{"formula": "SrInP", "sg": "Pnma", "xc": "r²SCAN+rVV10", "volume [Å³/atom]": 27.4}
{"formula": "HgCd2S3", "sg": "Cc", "xc": "HSEsol", "energy of formation [eV/atom]": -0.59}
{"formula": "Sr3Au4Ge4", "sg": "Immm", "case": "(114) surface", "xc": "RPBE", "adsorption energy of OH by RPBE [eV]": -0.80, "adsorption energy of CO by RPBE [eV]": -0.24, "adsorption energy of OH less that of CO by RPBE [eV]": -0.57}
{"formula": "Mg₂TiIr₅B₂ (magnesium titanium iridium boride)", "sg": "P4/mbm, tetragonal", "xc": "DFT-r2SCAN", "net moment [μB/atom]": 0.00}
{"formula": "rock-salt BaS", "xc": "r²SCAN+rVV10", "bulk modulus [GPa]": 47, "experimental value": "bulk modulus 55.1 GPa (high-pressure X-ray diffraction)"}
{"formula": "AgZn₂InTe₄ (silver zinc indium telluride)", "sg": "I4̄, tetragonal", "xc": "an optimally tuned hybrid (PBE-based)", "tuned share of exact exchange at short range [%]": 32.2, "spread of the Wannier function that it's tuned on [Å²]": 3.41}
{"formula": "LaPd₄As₂ (lanthanum palladium arsenide)", "sg": "P4₂/mnm, tetragonal", "xc": "DFT-r2SCAN", "energy of formation [eV/atom]": -0.83}
{"formula": "YThN₂ (yttrium thorium nitride)", "sg": "P4/mmm, tetragonal", "xc": "DFT-r2SCAN", "shear modulus [GPa]": 103, "Young's modulus [GPa]": 258}